BaSnGe3O9 in P-6c2, No. 188; DFT-r2SCAN (remark: without LO-TO splitting); highest zone-center phonon frequency 916 cm-1; vs expt.: highest zone-centre phonon 904 cm⁻¹ (powder, Raman)
Na2AlBS4 in C2, No. 5; r2SCAN+rVV10 (remark: without LO-TO splitting); highest zone-center phonon frequency 626 cm-1
WMoO6 in P2_1, No. 4; r2SCAN+rVV10 (remark: without LO-TO splitting); highest zone-center phonon frequency 1051 cm-1
CsCuO2 in Cmcm, No. 63; DFT-HSE06 (remark: without LO-TO splitting); highest zone-center phonon frequency 700 cm-1
SrGeO3 (strontium germanate) in Pm-3m, No. 221; DFT-r2SCAN (remark: without LO-TO splitting); highest zone-center phonon frequency 615 cm-1
Ac2Hf3O9 in P-3c1, No. 165; DFT-r2SCAN (remark: without LO-TO splitting); highest zone-center phonon frequency 848 cm-1
CaPa2N4 in Fd-3m, No. 227; DFT-r2SCAN (remark: without LO-TO splitting); highest zone-center phonon frequency 610 cm-1
HoOCl in P4/nmm; r2SCAN+D4 (remark: without LO-TO splitting); highest zone-center phonon frequency 547 cm-1
K5BiWO4 in R-3m; DFT-r2SCAN (remark: without LO-TO splitting); highest zone-center phonon frequency 960 cm-1
ZrCl3 in C2/m; r2SCAN+D4 (remark: without LO-TO splitting); highest zone-center phonon frequency 348 cm-1
CsSi4(SeH)3Se7 in R3, No. 146; r2SCAN+rVV10 (remark: without LO-TO splitting); highest zone-center phonon frequency 1857 cm-1
MgZn(SeCN)4 in P-1, No. 2; DFT-r2SCAN (remark: without LO-TO splitting); highest zone-center phonon frequency 2168 cm-1